Simulation summary

According to GGA-PBEsol, rhombohedral RbBrF6 in R-3 (in the CsBrF6 lattice) has a mean distance to the nearest neighbour of 2.037 Å and a mean distance from the Rb site to its 12 nearest neighbours of 3.168 Å. At the r2SCAN meta-GGA level, GaAlN2 in Cm shows a volume of 10.9 Å³/atom. At the rev-vdW-DF2 level, monoclinic Ti2SiTe6 in C2/m shows a volume of 28.1 Å³/atom. According to GFN1-xTB (tight binding), orthorhombic TiWS4 in Imma (at 5 GPa) has a volume of 15.6 Å³/atom. At the PET-OMAD-S (machine-learned potential) level, dyscrasite (Ag3Sb) in Pmm2 (biaxial ε_∥ = +1.5%, (001) plane) shows a volume of 19.0 Å³/atom. In the lab, unstrained Ag3Sb (Pmm2) shows a volume of 18.93 Å³/atom (diffraction). According to GGA-PBEsol, tetragonal NbSrO3 in P4/mbm has an energy of formation of -2.95 eV/atom. According to AM05, cubic PbCsBr3 (biaxial ε_∥ = +1.5%, (001) plane) (remark: doubtful) has an energy relative to the unstrained cell of 3.020 meV/atom. According to r2SCAN meta-GGA, a two-dimensional crystal of In2Te3 has an energy of formation of -0.35 eV/atom. According to PET-OMat-S+D3(BJ) (machine-learned potential), cubic Ti2CaBaO6 in Fm-3m (biaxial ε_∥ = +2.4%, (001) plane) has a volume of 12.6 Å³/atom. At the RPBE level, LaMg2Ge2 in P-3m1 shows a density of states within about 0.2 eV of the Fermi level of 0.541 states/eV per atom. According to EAM (force field), hexagonal AlTi in P-6m2 (biaxial ε_∥ = +2%, (0001) plane) has a volume of 17.0 Å³/atom. At the GGA-PBEsol level, trigonal BiCuRb2Cl6 in P-3m1 shows an energy of formation of -1.31 eV/atom. According to GGA-PBEsol, cubic SnZrPb2O6 in Fm-3m has a lattice constant a of 8.195 Å, a density of 8.692 g/cm³, a mean distance to the nearest neighbour of 2.212 Å, a shortest distance from Sn to its first shell of neighbours of 2.038 Å and a longest distance from Sn to its first shell of neighbours of 2.038 Å. According to PET-OMat-S (machine-learned potential), tetragonal perovskite HfSrO3 (under uniaxial strain of +0.75% in the [100] direction) has a volume of 13.9 Å³/atom. According to GGA-PBE, trigonal CdZn4MgO6 in P3m1 (biaxial ε_∥ = +0.8%, (0001) plane) has a volume of 13.1 Å³/atom. According to GGA-PBEsol, B20 MnSi (-2.4% biaxial strain in (001), no Poisson relaxation) has a net moment of 0.39 μB/atom. Experiment gives unstrained MnSi (P213) a saturation moment per atom of 0.2 μB (below Curie temperature). At the GGA-PBEsol level, monoclinic Hf5P5O2 in C2/m shows an energy of formation of -1.61 eV/atom. At the rev-vdW-DF2 level, trigonal TiMoSSe3 in P3m1 (at 3 GPa) shows a density of states within about 0.2 eV of the Fermi level of 0.360 states/eV per atom. According to revPBE, monoclinic NbYO4 in P21/c (ε = +2.4% along [001], all other strain components zero) (remark: doubtful: the differences between the cells may be largely numerical noise or rounding) has a mean electron mass of 0.70 m_e. At the MACE-MPA-0 (machine-learned potential) level, Lu4IrAuAg2 in R-3m (-3.6% uniaxial strain along [0001], other dimensions held) shows an energy relative to the unstrained cell of 13.96 meV/atom and a uniaxial stress, positive in tension of -6.126 GPa. At the PET-OMAD-S (machine-learned potential) level, trigonal Hg3CdS2Se2 in P3m1 shows an energy of formation of -0.29 eV/atom. At the GGA-PBE level, cubic WNa2O4 in Fd-3m (biaxial ε_∥ = +1.6%, (001) plane) shows a hole mass (harmonic mean over directions) of 4.445 m_e, an energy relative to the unstrained cell of 1.939 meV/atom and a mean in-plane stress, positive in tension of 1.453 GPa. According to DFT-LDA, MgHfBi2 in R-3m has an energy of formation of -0.13 eV/atom. At the DFT-LDA level, trigonal ordered Ta0.5Nb0.5N in P3m1 shows a density of states within about 0.2 eV of the Fermi level of 0.251 states/eV per atom and a mean Fermi velocity of 3.249 10⁵ m/s.